{"formula": "CdMnS2", "sg": "P-3m1", "xc": "DFT-PBE", "remark": "not the ground state", "lowest zone-centre optic mode frequency (negative when imaginary) [1/cm]": 61.22}
{"formula": "Zn2SeTe", "sg": "P2", "xc": "MACE-MPA-0 (machine-learned potential)", "lowest zone-centre optic mode frequency (negative when imaginary) [1/cm]": 49.77}
{"formula": "Mg3NiSi2O8", "sg": "Pmc21", "xc": "rigid-ion Morse (force field)", "lowest zone-centre optic mode frequency (negative when imaginary) [1/cm]": 63.77}
{"formula": "SiSe2", "sg": "P42/mnm", "xc": "DFT-PBEsol", "lowest zone-centre optic mode frequency (negative when imaginary) [1/cm]": -117.0}
{"formula": "Mg2PBr", "case": "freestanding sheet", "xc": "WC", "lowest zone-centre optic mode frequency (negative when imaginary) [1/cm]": 55.70}
{"formula": "HfSnGe2O8", "sg": "Cmm2", "xc": "SevenNet-l3i5 (machine-learned potential)", "lowest zone-centre optic mode frequency (negative when imaginary) [1/cm]": 108.3}
{"formula": "Sn2GeSeTe2", "sg": "P-3m1", "xc": "DFT-PBE", "lowest zone-centre optic mode frequency (negative when imaginary) [1/cm]": -57.68}
{"formula": "Li4CuF5", "sg": "I4/mmm", "xc": "DFT-PBEsol", "lowest zone-centre optic mode frequency (negative when imaginary) [1/cm]": -91.97}
{"formula": "wurtzite LiBr", "sg": "P63mc", "xc": "DFT-PBE", "lowest zone-centre optic mode frequency (negative when imaginary) [1/cm]": 44.38}
{"formula": "1T-vanadium disulfide", "sg": "P-3m1", "case": "constrained to the TiS2 lattice", "xc": "DFT (LDA)", "lowest zone-centre optic mode frequency (negative when imaginary) [1/cm]": 103.9}
{"formula": "CuAlTi2O6", "sg": "R3", "case": "under uniaxial strain of -3% in the [1-100] direction, other dimensions fixed", "xc": "MACE-MPA-0+D3(BJ) (machine-learned potential)", "lowest zone-centre optic mode frequency (negative when imaginary) [1/cm]": 89.05}
{"formula": "BaCoAgIn2", "sg": "I4mm", "xc": "SevenNet-0 (machine-learned potential)", "lowest zone-centre optic mode frequency (negative when imaginary) [1/cm]": 52.79}
{"formula": "3R-molybdenum ditelluride", "sg": "R3m", "xc": "optB88-vdW", "lowest zone-centre optic mode frequency (negative when imaginary) [1/cm]": 113.7}
{"formula": "MgAl2S2Se2", "sg": "C2", "xc": "PET-OMat-S (machine-learned potential)", "lowest zone-centre optic mode frequency (negative when imaginary) [1/cm]": 86.31}
{"formula": "TaMo2", "sg": "I4/mmm", "xc": "PET-OMat-S (machine-learned potential)", "lowest zone-centre optic mode frequency (negative when imaginary) [1/cm]": 162.7}
{"formula": "Co2PtPd", "sg": "P4/mmm", "xc": "EAM (force field)", "lowest zone-centre optic mode frequency (negative when imaginary) [1/cm]": 96.29}
{"formula": "MoSe2", "case": "sheet, -1% biaxial strain in its plane", "xc": "CHGNet 0.3.0 (machine-learned potential)", "lowest zone-centre optic mode frequency (negative when imaginary) [1/cm]": 123.3}
{"formula": "InScN2", "sg": "R3m", "xc": "DFT-PBE", "lowest zone-centre optic mode frequency (negative when imaginary) [1/cm]": 67.60}
{"formula": "rubidium niobate", "sg": "Amm2", "case": "constrained to the KNbO3 lattice", "xc": "SevenNet-l3i5 (machine-learned potential)", "lowest zone-centre optic mode frequency (negative when imaginary) [1/cm]": 74.90}
{"formula": "In2SeS", "sg": "P-6m2", "xc": "r²SCAN+rVV10", "lowest zone-centre optic mode frequency (negative when imaginary) [1/cm]": 19.27}
{"formula": "anatase-type tin dioxide", "xc": "DFT-PBEsol", "lowest zone-centre optic mode frequency (negative when imaginary) [1/cm]": 144.3, "average high-frequency dielectric constant": 4.183, "polarization-averaged long-wavelength refractive index": 2.045, "expt.": "SnO2 (rutile, P42/mnm): electronic permittivity = 3.9; SnO2 (tetragonal, P42/mnm): refractive index = 1.997 (293 K)"}
{"formula": "rhombohedral molybdenum disulfide", "case": "0.5 GPa", "xc": "PET-OMat-S+D3(BJ) (machine-learned potential)", "lowest zone-centre optic mode frequency (negative when imaginary) [1/cm]": 285.2}
{"formula": "tetragonal BaTiO3", "sg": "P4mm", "case": "-0.5% biaxial strain in the (100) plane", "xc": "DFT-r2SCAN", "lowest zone-centre optic mode frequency (negative when imaginary) [1/cm]": -151.8, "average high-frequency dielectric constant": 5.495, "polarization-averaged long-wavelength refractive index": 2.344, "expt.": "unstrained BaTiO3 (P4mm): refractive index = 2.4 (average); unstrained BaTiO3 (tetragonal perovskite, P4mm): electronic permittivity = 5.3 (single crystal, ellipsometry)"}
{"formula": "Pt4GeSi3", "sg": "Pm", "xc": "PET-OMat-S (machine-learned potential)", "lowest zone-centre optic mode frequency (negative when imaginary) [1/cm]": -29.73}
{"formula": "t-zirconia", "case": "+2.4% biaxial strain parallel to (001)", "xc": "PET-OMAD-S (machine-learned potential)", "lowest zone-centre optic mode frequency (negative when imaginary) [1/cm]": 67.74}
{"formula": "Sn2CGe", "sg": "P-4m2", "case": "3 GPa", "xc": "DFT-r2SCAN", "lowest zone-centre optic mode frequency (negative when imaginary) [1/cm]": 74.87}
{"formula": "Mo2SSe2Te", "sg": "P3m1", "case": "shear strain of +6.75% between the [11-20] and [0001] directions", "xc": "DFT (LDA)", "lowest zone-centre optic mode frequency (negative when imaginary) [1/cm]": 18.34}
{"formula": "HfTi2SiO8", "sg": "P2/m", "xc": "SevenNet-l3i5 (machine-learned potential)", "lowest zone-centre optic mode frequency (negative when imaginary) [1/cm]": 76.11}
{"formula": "2H-silicon carbide", "case": "-1.5% biaxial strain parallel to (0001)", "xc": "DFT-PBEsol", "lowest zone-centre optic mode frequency (negative when imaginary) [1/cm]": 252.3}
{"formula": "Cd2AuAg", "sg": "Fm-3m", "case": "constrained to the Mg2AuAg lattice", "xc": "PET-OMAD-S (machine-learned potential)", "lowest zone-centre optic mode frequency (negative when imaginary) [1/cm]": 96.30}
{"formula": "Cd2I3Cl", "sg": "R-3m", "xc": "vdW-DF-cx", "lowest zone-centre optic mode frequency (negative when imaginary) [1/cm]": 42.62}
{"formula": "TaP", "sg": "P63/mmc", "case": "at 7.5 GPa", "xc": "MACE-MPA-0 (machine-learned potential)", "lowest zone-centre optic mode frequency (negative when imaginary) [1/cm]": 108.7}